First-principles data

LaCo2Pt3 in Cmmm | DFT-r2SCAN | net magnetization: 0.71 μB per atom
GaIn2Sb3 in C2/m, No. 12, (001) facet, 16.8 Å thick film | DFT-PBEsol | avg. NN distance rNN: 2.871 Å | film thickness t from the outermost nuclear positions: 14.54 Å | minimum interatomic distance: 2.770 Å
AlInTe3 in R3m, No. 160, 2D form, 1 monolayer | optB86b-vdW | DOS near EF (about ±0.2 eV): 0.338 states/eV per atom
Ag3Ti3S8 in R-3m, No. 166, neutral antisite titanium on the silver sublattice (TiAg) (4-fold site), 28-atom simulation cell | DFT-r2SCAN | mean radial shift ⟨Δr⟩ of the defect's first neighbours (negative if inward): -0.166 Å | largest atomic shift in the host crystal: 0.172 Å
MgSr2S3 in P-3m1, No. 164, (10-10) facet, 3.5 Å thick film | DFT-r2SCAN | E_vac − E_VBM: 3.73 eV
Y3Ni2AuIn3 in P-62m | DFT-PBEsol | lowest ω_opt(Γ) (< 0 if imaginary): 78.16 cm⁻¹
TaScBa2O6 in P4/mmm, No. 123 | HISS | calculated Eg: 3.22 eV; vs experiment: TaScBa2O6 (Fm-3m): band gap = 4.66 eV (powder, diffuse reflectance)
Y2S2Se in Immm, As substituting for S, 1 in 14 | PET-OMat-S (machine-learned potential) | substitution energy: 2.80 eV
Ca2Cu3Zn in Fmmm, neutral Zn-on-Cu antisite (site 1 of 2), 36-atom cell, from the pure elements | r2SCAN+rVV10 (remark: doubtful: it includes the strain energy of another functional's geometry) | ΔEf: -0.35 eV
TlRuTeO6 in P312, No. 149 | DFT-PBEsol | lattice parameter a: 5.256 Å | lattice parameter c: 5.090 Å
Ba2CdAsBi in Cmc21, No. 36, carbon incorporated on the arsenic sublattice (CAs), on 1 of 6 sublattice sites | DFT-PBEsol | substitution energy: 4.65 eV
RhSrGeSi2 in I4mm, No. 107 | DFT-HSE06 | DOS near EF (about ±0.4 eV): 0.322 states/eV per atom
Y2IrRh in P4/mmm, Fe substituting for Rh, 1 in 8 | DFT-r2SCAN | lattice parameter a: 4.881 Å | lattice parameter c: 3.365 Å | average distance from the impurity site to the 8 nearest atoms: 3.009 Å | change in cell volume per atom: 0.532 %
TiPt2Zn2 in C2/m, (001) surface, 4.4 Å film | DFT-PBEsol | vacuum work function: 4.53 eV
VNbO5 in Pnma, No. 62, magnesium incorporated on the vanadium sublattice (Mg_V), on 1 of 4 sublattice sites | CAM-B3LYP (remark: doubtful: the moment doesn't fit the electron count, so bands are partly filled on this k-mesh) | calculated widest band gap in the vicinity of the Fermi level: 2.014 eV | calculated E_LUMO − E_HOMO: 0.000 eV | net magnetic moment of the simulation cell (spin only): 2 μ_B | highest spin magnetic moment among all atomic sites: 0.923 μ_B
CuPdSrAsSb in Cmme, No. 67, germanium incorporated on the arsenic sublattice (GeAs), on 1 of 6 sublattice sites | PET-MAD-S 1.6 (machine-learned potential) | substitution energy: 0.42 eV